Sn₂BiSbS₅ (space group R3m) / r2SCAN+rVV10 / ρ 5.215 g/cm^3 / avg. NN distance rNN 2.702 angstrom / unit-cell parameter a 3.944 angstrom / c-axis length 51.65 angstrom / S-site bond distance averaged over the first neighbor shell 2.848 angstrom
TiCuAl₂ (space group Fm3̄m) / r²SCAN / ρ 4.718 g/cm^3 / avg. NN distance rNN 2.664 angstrom / unit-cell parameter a 6.152 angstrom / mean distance d_avg of the 8 nearest atoms from the Cu site 2.664 angstrom
CrSb₂ (chromium diantimonide) (space group I4/mcm) / OFR2 / density of states within about 0.4 eV of the Fermi energy 0.616 states/eV per atom / spin polarization ratio near the Fermi energy 23.68 % / largest local spin magnetic moment μ_spin 2.414 Bohr magnetons [measured: CrSb2 (orthorhombic marcasite, Pnnm): ordered moment 1.9 μB (for Cr, neutron diffraction)]
In₂AlNAs₂ (space group P3m1) / PBEsol / density of states within about 0.2 eV of the Fermi energy 0.109 states/eV per atom
NaAgS (space group P6̄m2) / MS0 / cell volume per atom 21.2 Å3/atom
CsKS2 (space group Imm2) / rMS-RPBEl / CBM effective mass 0.80 m₀
Ga₃Al₂N₂As₃ (space group I4̄m2) / PET-MAD-S 1.6 (machine-learned potential) / bulk modulus B0 99 GPa
In2Ga2AlAs5 (space group I-4m2) / rev-vdW-DF2 / E_form -0.28 eV/atom
Rb₂GeClBr₃ (space group Immm) / AM05 / CBM effective mass 0.18 m₀
VFeF6 (space group R-3), -2% biaxial strain in the (0001) plane / MACE-MPA-0 (machine-learned potential) / frequency of the lowest Γ-point optical mode (negative values denote imaginary frequencies) 68.43 cm-1
Pb2BiNbO6 (space group P4/mmm) / MACE-MPA-0 (machine-learned potential) (remark: without LO-TO splitting) / top zone-centre optical mode 690 cm-1
Hf2IrCo3 (space group R-3m) / PBEsol+SOC / net magnetization 0.48 μB per atom
Li₂YScSeS₃ (space group Pm) / EV93 (remark: doubtful) / CBM effective mass 0.62 m₀
GaGe₂SbSe₅ (space group P3m1) / r²SCAN (remark: doubtful: it includes the strain energy of another functional's geometry) / E_form -0.26 eV/atom
CaTiO₃ (calcium titanium trioxide) (space group R3̄) / LDA+U / cell volume per atom 11.9 Å3/atom [measured: CaTiO3 (Pnma): volume 11.17 Å³/atom (diffraction)]
Ti₂Ge (space group I4/mmm) / PBEsol / cell volume per atom 15.7 Å3/atom
B₃P₂N (space group P3m1) / PBEsol / bulk modulus B0 198 GPa
ordered Cd₀.₄Hg₀.₆S₀.₆Se₀.₄ (space group Imm2), ε_biax = +2.4% in the (001) plane, all other strains zero / PBEsol (remark: without LO-TO splitting) / top zone-centre optical mode 244 cm-1
AgAlGeS4 (space group I-4) / PET-OMAD-S (machine-learned potential) / elastic stiffness constant C44 27.33 GPa / ν_VRH 0.290 / polycrystalline longitudinal elastic wave velocity vl 4.209 km/s / transverse elastic wave velocity in the polycrystal 2.287 km/s / Debye temperature derived from elastic moduli 271.7 K
YCu3As2 (space group P-3m1), on the lattice of YCu3P2 / r²SCAN / calculated band gap 0.00 eV
CoNi₇ (space group Fm3̄m) / PBEsol+DMFT / largest local d moment surviving at long times in the paramagnet 1.343 Bohr magnetons / maximum short-time (τ = 0) d-shell moment 1.777 Bohr magnetons / quasiparticle mass enhancement 2.512
LiHfIrSi (space group F4̄3m) / PBEsol / CBM effective mass 0.49 m₀
BaZnAuGa2 (space group Imm2) / HSE06 / calculated band gap 0.00 eV
ordered Si₀.₁₂₅Ge₀.₈₇₅ (space group P4̄m2), under 2 GPa / GFN1-xTB (tight binding) / cell volume per atom 23.4 Å3/atom